How well do first-principles methods describe K2MnF5·H2O (P21/m)?

Density: measured: 2.71 g/cm³ (298 K, pycnometry) | calculated: r2SCAN+U 2.79 g/cm³
Volume: measured: 13.51 Å³/atom (diffraction) | calculated: r2SCAN+U 13.34 Å³/atom
Curie-Weiss temperature: measured: -295 K (Curie-Weiss fit, high-temperature region, magnetic susceptibility) | calculated: r2SCAN+U -143 K